Calculated properties

Within DFT (r2SCAN), rhodium iridium oxide (Rh$_2$IrO$_6$) [P4$_2$/mnm] is found to have a volume of 10.4 Å³/atom.
rubidium sodium gadolinium chloride (Rb$_2$NaGdCl$_6$) [P2$_1$/c] was studied in DFT (r2SCAN), where its volume equals 30.1 Å³/atom.
Experiment gives MnTe (P63/mmc) a volume of 24.89 Å³/atom (diffraction). Within r2SCAN+rVV10, zinc blende MnTe is found to have a volume of 30.9 Å³/atom.
Within r2SCAN+rVV10, ordered BaHfSe$_{2.5}$S$_{0.5}$ [P2$_1$/m] is found to have a volume of 26.7 Å³/atom.
In the lab, K2SnAs2S6 (P-3) shows a volume of 25.59 Å³/atom (293 K, diffraction). Within DFT (r2SCAN), K$_2$SnAs$_2$S$_6$ [P$\bar{3}$] is found to have a volume of 25.9 Å³/atom.
Measurements on LiScSiO4 (Pnma) find a volume of 10.70 Å³/atom (diffraction). LiScSiO$_4$ [Cmcm] was studied in DFT (r2SCAN), where its volume equals 10.4 Å³/atom.
Within hybrid DFT (HSE06), samarium iron thorium oxide (Sm$_3$Fe$_4$ThO$_{12}$) [P1] is found to have a volume of 11.9 Å³/atom.
ScCo3C [Cmcm] was studied in DFT (r2SCAN), where its volume equals 12.3 Å³/atom.
Within DFT (r2SCAN), intermetallic SrAu$_2$Ga$_2$ [P4/nmm] is found to have a volume of 21.4 Å³/atom.
Within r2SCAN+rVV10, cesium lutetium oxide (CsLu$_3$O$_5$) [P$\bar{6}$m2] is found to have a volume of 15.7 Å³/atom.
potassium cobalt manganese sulfide (K$_2$CoMnS$_4$) [C222] was studied in DFT (r2SCAN), where its volume equals 22.5 Å³/atom.
Within DFT (r2SCAN), KSc(CO3)2 [R-3] is found to have a volume of 12.8 Å³/atom.
Within DFT-PBE, praseodymium rhenium boride (PrRe$_2$B$_6$) [Immm] is found to have a volume of 10.5 Å³/atom.
K3Mn2Cl7 [I4/mmm] was studied in r2SCAN+U, where its volume equals 26.8 Å³/atom.
In experiments on K2TeBr6 (Fm-3m), the volume is 34.47 Å³/atom (diffraction). cubic K2TeBr6 [Fm-3m] was studied in r2SCAN+rVV10, where its volume equals 33.3 Å³/atom.
In the lab, K3Nb3O6(BO3)2 (P31m) shows a volume of 13.16 Å³/atom (diffraction). Within r2SCANh, K$_3$Nb$_3$O$_6$(BO$_3$)$_2$ [P31m] is found to have a volume of 13.2 Å³/atom.
Within r2SCAN+rVV10, CrOF [P4$_2$/mmc] is found to have a volume of 11.7 Å³/atom.
CdZnCl4 [P2/c] was studied in HSE06+D3, where its volume equals 22.5 Å³/atom.
CaHgO2 [R-3m] was studied in HSEsol, where its volume equals 16.8 Å³/atom.
Within r2SCAN+U, beryllium vanadium oxide (BeV$_2$O$_6$) [I4$_1$22] (without spin polarization) is found to have a volume of 30.1 Å³/atom.
Within DFT (r2SCAN), yttrium cobalt boride (Y$_2$Co$_7$B$_3$) [P6/mmm] is found to have a volume of 11.5 Å³/atom.
sodium titanium nitride (Na$_2$TiN$_2$) [P4/nmm] was studied in hybrid DFT (HSE06), where its volume equals 12.2 Å³/atom.
Within DFT (r2SCAN), thorium iridium hydride (ThIrH$_5$) [Pmc2$_1$] is found to have a volume of 9.6 Å³/atom.
K2CuMnFeS4 [P4222] was studied in DFT (r2SCAN), where its volume equals 21.6 Å³/atom.